[revTPSS] cubic double perovskite strontium chromium rhenium oxide (remark: doubtful): magnetization M = 0.1 μB/atom; vs observed: Sr2CrReO6 (Fm-3m): saturation moment per atom = 0.129 μB (film, magnetometry)
[PBE] cadmium telluride, -2.4% [110] uniaxial strain: atomic volume = 36 Å³/atom; vs observed: unstrained CdTe (F-43m): volume = 34.01 Å³/atom (diffraction)
[PET-OMAD-S (machine-learned potential)] SrAuSi3 (I4mm), +2.25% biaxial strain in the (001) plane, other dimensions held: E_strain = 10.55 meV/atom, mean in-plane stress σ∥ (positive = tensile) = 3.812 GPa
[PBEsol] MoRe2O9 (P4/mmm), -2% equibiaxial strain in (100): unit-cell parameter c = 11.10 Å, theoretical density = 6.543 g cm⁻³, ⟨dNN⟩ = 1.853 Å, shortest bond length from Mo to its first coordination sphere = 1.848 Å, longest Mo–neighbour distance in the first coordination sphere = 1.893 Å, strain perpendicular to the (100) plane = 0.360 %
[PW91] Ge2MoCrTe6, ultrathin sheet, uniaxial ΔL/L0 = +1% along the in-plane direction orthogonal to a shortest lattice vector: E_vac − E_VBM = 5.1 eV
[PBE] La2ScYO6 (P4/mmm): calculated bandgap = 1.8 eV
[PW91] Sn4S7Se (R3m), +3.6% (0001) biaxial strain, out-of-plane dimension fixed (remark: doubtful): mh* (harmonic average over directions) = 0.870 m0
[LDA] TaNbO5 (Pmn21): mh* (harmonic average over directions) = 2.234 m0